Computed values

ordered Ga0.8Al0.2Sb [Imm2, No. 44]; HSE06@PBE; theoretical smallest direct gap: 0.864 eV; vs experiment: Ga0.8Al0.2Sb (alloy, F-43m): band gap 0.94 eV (300 K, cast ingot, p-type 8.6e17 to 2.8e18 cm-3, optical)
ordered InP0.5As0.5 [R3m, No. 160]; HSE06; theoretical smallest direct gap: 0.771 eV
ordered Ga0.5Al0.5Sb [R3m, No. 160], (11-20)-oriented surface, t_film = 11.0 Å; r²SCAN; theoretical smallest direct gap: 0.881 eV
Cd2ZnMg3Te6 [Cm, No. 8]; PBEsol+D3; theoretical smallest direct gap: 1.394 eV
rutile GeO2 [P42/mnm], (101) surface, 7.3 Å film; HSE06@PBE; theoretical smallest direct gap: 3.776 eV; vs experiment: bulk GeO2 (rutile, P42/mnm): band gap 4.68 eV (10 K, optical absorption)
TiWO5 [Pmn21], (100) surface, 3.8 Å film; GGA-PBE; theoretical smallest direct gap: 2.585 eV
TiSiC2 [P3m1, No. 156], (11-20)-oriented surface, t_film = 8.1 Å; HSE03; theoretical smallest direct gap: 1.607 eV
cinnabar HgTe, (10-10)-oriented surface, t_film = 17.8 Å; BLYP; theoretical smallest direct gap: 0.765 eV; vs experiment: bulk HgTe (F-43m): band gap 0 eV (a semimetal, at an unstated temperature)
Au2SO4 [Fddd, No. 70]; PBE+D3(BJ); theoretical smallest direct gap: 1.294 eV
CdZnSe2 [R3m], (11-20) surface, 8.3 Å film; GGA-PBEsol; theoretical smallest direct gap: 1.576 eV; vs experiment: bulk CdZnSe2 (alloy, F-43m): band gap 2.1 eV (experimental value quoted from Adachi's 2009 compilation)
ordered HfS1.5Se0.5 [Cm, No. 8], free-standing 2D crystal, 1L nanosheet; r²SCAN+D3(BJ); theoretical smallest direct gap: 1.353 eV
cassiterite (SnO2), (001)-oriented surface, t_film = 8.1 Å; HSE06; theoretical smallest direct gap: 1.931 eV; vs experiment: SnO2 (P42/mnm): band gap 3.6 eV (n-type)
SnSi2Ge3 [P3m1, No. 156], (11-20)-oriented surface, H-terminated 8.1 Å slab; GGA-PBEsol; theoretical smallest direct gap: 1.102 eV
GaAl2AsSb2 [Imm2], (010) surface, 12.7 Å film; r²SCAN; theoretical smallest direct gap: 1.012 eV
Bi2SbAsSeTe5 [Pm, No. 6], free-standing 2D crystal, 1L nanosheet; LDA; theoretical smallest direct gap: 0.759 eV
ordered AlP0.75As0.25 [R3m, No. 160]; PBE+D3(BJ); theoretical smallest direct gap: 2.252 eV
c-BN, (110)-oriented surface, t_film = 5.1 Å; PBE0@PBE; theoretical smallest direct gap: 5.644 eV; vs experiment: BN (hexagonal (layered), P63/mmc): smallest direct gap 6.42 eV (film, 300 K, photocurrent excitation spectroscopy)
AgLi2Sb [Cmcm, No. 63], (100)-oriented surface, t_film = 12.1 Å; HSE06@PBE; theoretical smallest direct gap: 0.752 eV
TiGeO4 [Cmmm, No. 65], (010)-oriented surface, t_film = 9.6 Å; GGA-PBE; theoretical smallest direct gap: 0.792 eV
ordered Ga0.6Al0.4P [R3m, No. 160]; HSE06+D3(BJ); theoretical smallest direct gap: 2.648 eV
Al2GaSb3 [Imm2, No. 44], (100)-oriented surface, t_film = 4.4 Å; GGA-PBEsol; theoretical smallest direct gap: 1.369 eV
B1 CaO; GGA-PBEsol; theoretical smallest direct gap: 3.882 eV; vs experiment: smallest direct gap 6.88 eV (NaCl type, single crystal, 2 K, direct gap at X point)
brookite TiO2 [Pbca], (010) surface, 13.8 Å film; GGA-PBEsol; theoretical smallest direct gap: 2.308 eV; vs experiment: bulk TiO2 (brookite, Pbca): band gap 3.0 eV
B1 NaCl, (110)-oriented surface, t_film = 14.1 Å; PBE0@PBE; theoretical smallest direct gap: 6.355 eV; vs experiment: bulk NaCl (Fm-3m): band gap 8.81 eV